Compound, Space group, System, Functional, Remark, Magnetic moment per atom [μB per atom], experiment
CrNbCN, R3m, -, PBE, -, 0.48, -
B27 iron monoboride, -, in the ferromagnetic phase, revPBE, -, 0.67, "FeB (FeB type, Pnma): saturation moment per atom = 0.56 μB (bulk magnetic measurements)"
MoCrB4, P6/mmm, +2.25% uniaxial strain along [1-100], PBEsol, -, 0.00, -
VF2, P42/mnm, +1% biaxial strain in the (001) plane, WC, -, 1.00, -
L12 Fe3Pt, Pm-3m, at 3 GPa, r2SCAN, -, 2.38, Fe0.75Pt0.25 (Pm-3m) at ambient pressure: saturation moment per atom = 2.15 μB
Na2FeGeO4, Pmn2_1, -, PBE+U, -, 0.50, -
FePtNi2, P2/m, +1.5% biaxial strain in the (010) plane, PBEsol, -, 1.15, -
Fe4CoPt3, I4/mmm, +1.2% biaxial strain in the (001) plane, LDA, -, 1.70, -
Mn2Co2N, P4/mmm, "biaxially strained by +2% in the (110) plane, cell otherwise fixed", AM05, -, 1.40, -
MnPSe3 (manganese phosphorus triselenide), R-3, -, rSCAN, -, 0.00, -
Cs6CoZnCl10, I-42m, at 4.5 GPa, PBEsol, -, 0.17, -
ζ-dimanganese nitride, -, +2.4% [001] uniaxial strain, LDA, -, 1.15, -
AlCo, Pm-3m, at the lattice parameters of HfCo, PBE, -, 0.20, -
VTaO4, I-4m2, in the ferromagnetic phase, PBEsol, -, 0.32, -
CoCu, C2/m, -, PBE, -, 0.79, -
TiPd6Ge3Si3, P3m1, -, PBE, not the ground state, 0.07, -
AuInCr4S8, F-43m, -, HSEsol, -, 0.86, -
FeCoNi, P3m1, +1% [0001] uniaxial strain, LDA, -, 1.43, "unstrained Fe0.3333Co0.3333Ni0.3333 (alloy, Fm-3m): saturation moment per atom = 1.7 μB (5 K, SQUID magnetometry)"
NiCu, P-6m2, -, revPBE, -, 0.09, -
TiVO4, I-4m2, +3.6% equibiaxial strain in (001), r2SCAN, -, 0.17, -
Ni2PtPd, Pmmm, -, RPBE, -, 0.53, -
Rb4VSbO5, Cm, -, r2SCAN, -, 0.00, -
Cd4MnSe5, R3m, under 2 GPa, PBE, -, 0.50, -
Co2NiCu, Pmm2, -2.4% equibiaxial strain in (001), PBEsol, -, 0.93, -
Sc2RuFeO6, C2/m, -, SCAN, -, 0.58, -
CrFeHgZn, P4mm, under 8 GPa, RPBE, not the ground state, 1.42, -
Ba2FeNbO6 (barium iron niobate), P4/mmm, "biaxially strained by -3% in the (110) plane, cell otherwise fixed", PBEsol, not the ground state, 0.34, -
PtNiCu2, Pmm2, -, PBEsol, -, 0.08, -
CoNiO2, P2/m, -3% equibiaxial strain in (010), PBE, -, 0.00, -
G-phase Ti6Ni7Al16, -, -, PBE, -, 0.00, -
K4Ni3ZnF12, Im-3m, -, r2SCAN, -, 0.10, -
RhNiCu, P3m1, -, PBE, -, 0.38, -